Calculated properties

Compound  Symmetry  System  experiment  Method  Remark  Result
hexagonal HfZr3 intermetallic  P-6m2, #187  -  -  DFT (PBEsol)  -  ΔHf 0.00 eV/atom
orthorhombic tantalum vanadium antimonide Ta3V3Sb2  Pmm2, #25  -  -  PET-OMat-S (machine-learned potential)  -  ΔHf -0.08 eV/atom
tetragonal bismuth vanadium oxide BiVO4  I-4m2, #119  P = 5 GPa  -  vdW-DF-C09  -  average DOS within approximately ±0.2 eV of the Fermi level 0.072 states/eV per atom
Hf2ZrNbO8  Amm2  +0.75% uniaxial strain along [100]  -  DFT (PBE)  doubtful  average DOS within approximately ±0.4 eV of the Fermi level 0.304 states/eV per atom
wurtzite LiF  -  under biaxial strain of -2% in the (0001) plane  unstrained LiF (Fm-3m): volume 8.17 Å³/atom (diffraction)  WC  -  volume per atom 9.9 Å3/atom
Hg3ZnS3Se  Pm  -  -  Stillinger-Weber (force field)  without LO-TO splitting  highest phonon wavenumber at q = 0 (without LO–TO splitting) 414 cm⁻¹
tetragonal cobalt nickel silicide CoNi4Si10  I4/mmm, #139  -1% [100] uniaxial strain  -  DFT (PBEsol)  -  average DOS within approximately ±0.4 eV of the Fermi level 0.235 states/eV per atom; strain-induced change in total energy 0.750 meV per atom; uniaxial stress (+ tensile, − compressive) -1.425 GPa
SnSi2Ge3  P3m1  -  -  GFN1-xTB (tight binding)  -  C44 27.28 GPa